Crystal, Space group, Method, Mean atomic volume [A^3/atom], lab value
rhombohedral Au2Sn3, R-3c, PET-OMat-S (machine-learned potential), 26, -
monoclinic Ti2Te3, C2/m, PET-OMat-S (machine-learned potential), 25, -
PtSn2Nb2S10, Cm, PET-MAD-S 1.6+D3(BJ) (machine-learned potential), 22, -
orthorhombic ordered CdSe0.5S0.5, Pmc2_1, GGA-PBEsol, 26, -
tetragonal ZrNi2Si2, I4/mmm, r2SCAN+rVV10, 13, volume = 13.61 Å³/atom (diffraction)
orthorhombic Ag2Nb3Se6Te, Amm2, GGA-PBEsol, 21, -
tetragonal TiFe2In, P4/mmm, CHGNet 0.3.0 (machine-learned potential), 15, -
half-Heusler TiNiGe, F-43m, r²SCAN, 15, -